{"formula": "Ni3MnO4", "sg": "Pm-3m", "xc": "r2SCAN linear response, Monte Carlo", "Néel temperature by linear response [K]": 350}
{"formula": "La2Cu2O5", "sg": "Pbam", "experiment": "Néel temperature 120 K (by NMR and muon spin relaxation)", "xc": "r2SCAN linear response, Monte Carlo", "Néel temperature by linear response [K]": 245}
{"formula": "tetragonal KMn4Sb3", "sg": "P4/mmm", "case": "transition: Néel", "xc": "r2SCAN linear response, Monte Carlo", "Néel temperature by linear response [K]": 267}
{"formula": "monoclinic HNaSe2V2", "sg": "C2/m", "case": "transition: Néel", "xc": "r2SCAN linear response, Monte Carlo", "Néel temperature by linear response [K]": 788}
{"formula": "orthorhombic CoCsScSe3", "sg": "Cmcm", "case": "transition: Néel", "xc": "r2SCAN linear response, Monte Carlo", "Néel temperature by linear response [K]": 104}
{"formula": "AuRuF6", "sg": "P-1", "xc": "r2SCAN linear response, Monte Carlo", "Néel temperature by linear response [K]": 127}
{"formula": "rhombohedral Cs2Fe2O3Se", "sg": "R32", "case": "transition: Néel", "xc": "PBE+U linear response, Monte Carlo", "Néel temperature by linear response [K]": 918}
{"formula": "Ba3TiTc2O9", "sg": "Amm2", "xc": "r2SCAN linear response, Monte Carlo", "Néel temperature by linear response [K]": 745}